First-principles data

With r2SCANh, we obtain for a neutral Al-on-P antisite defect (AlP) (site 3 of 3) in Ga₆AlP₃As₄ [Imm2, #44] (supercell of 28 atoms) (remark: doubtful: the moment doesn't fit the electron count, so bands are partly filled on this k-mesh) a calculated maximum gap around the Fermi energy of 0.932 eV, a calculated E_gap (HOMO-LUMO) of 0.000 eV, a M_tot per cell of 0.998 Bohr magnetons and a maximum spin magnetic moment on a single atom of 0.134 Bohr magnetons. With HSE06, we obtain for ullmannite-type IrSbSe a volume of 19.8 Å³/atom. In the lab, undoped LaVO4 (monoclinic monazite, P21/c) shows a band gap of 3.5 eV (powder). Calculations on a Ti atom occupying a La lattice site (Ti_La) in m-lanthanum vanadate (site fraction 1/4) with r2SCAN yield a calculated maximum gap around the Fermi energy of 2.822 eV and a calculated E_gap (HOMO-LUMO) of 0.380 eV. Calculations on Ba substituting for La in SrLa2O4 [Cmcm] (25% Ba) with PBEsol yield a M_tot per cell of 1 Bohr magnetons and a maximum spin magnetic moment on a single atom of 0.183 Bohr magnetons. Calculations on Zn₃In₂Se₆ [R3, #146] with TASK yield a calculated maximum gap around the Fermi energy of 2.118 eV and a calculated E_gap (HOMO-LUMO) of 2.118 eV. With PBEsol, we obtain for La₂Rh₂Ga [Cmce, #64] a lowest q = 0 optical phonon frequency ν_opt (minus sign if imaginary) of 37.25 cm⁻¹. Calculations on Mg2PdAl [P63/mmc] with PBEsol yield a formation enthalpy of -0.50 eV per atom. Calculations on a film with its surfaces parallel to the (100) planes of Y₅P₄S (thickness ≈ 9 Å, indexed as {310} in the underlying cubic cell, In substituted for the outermost Y) with HSE06 yield an average DOS within approximately ±0.2 eV of the Fermi level of 0.197 states/eV per atom. With HSE06, we obtain for the (11-20) surface of CsLuTe2 [P63/mmc] (6.6 Å film) a calculated energy gap of 1.95 eV. With PBEsol, we obtain for TiRh₂Fe [C2/m, #12] a volume of 13.2 Å³/atom. Calculations on Li substituting for Pd (site 1 of 3) in Sr2Pd4ZnP3 [C222] (1 in 12) with r2SCAN+SOC yield an average DOS within approximately ±0.4 eV of the Fermi level of 0.417 states/eV per atom. Measurements on K2ZnTe2 (Ibam) find a band gap of 3.0 eV (powder, optical). Calculations on K₂ZnTe₂ [C2/c, #15] with optB88-vdW yield a calculated maximum gap around the Fermi energy of 2.033 eV and a calculated E_gap (HOMO-LUMO) of 2.033 eV. Calculations on a two-dimensional structure of 2H-vanadium diselenide (1L) with HSE03 yield a net spin moment of 0.33 μB per atom. Calculations on a Sc atom occupying a Ti lattice site (ScTi) in Ti₂MoCo [Fm3̄m, #225] (site fraction 1/16) with HSE06 yield a substitution energy E_sub of 1.16 eV. With r2SCAN, we obtain for a Ga atom occupying an In lattice site (GaIn) (site 2 of 5) in Mg₃AgIn₁₂ [P4/mmm, #123] (4.17% Ga substitution) an average DOS within approximately ±0.4 eV of the Fermi level of 0.391 states/eV per atom. With PBEsol, we obtain for VRu₃Te₆ [R3̄, #148] (remark: doubtful: the cell and its end members may not have kept one structure) a ΔH_mix relative to Ru₂Te₃ (R3̄) and V₂Te₃ (R3̄) of -75.94 meV per atom.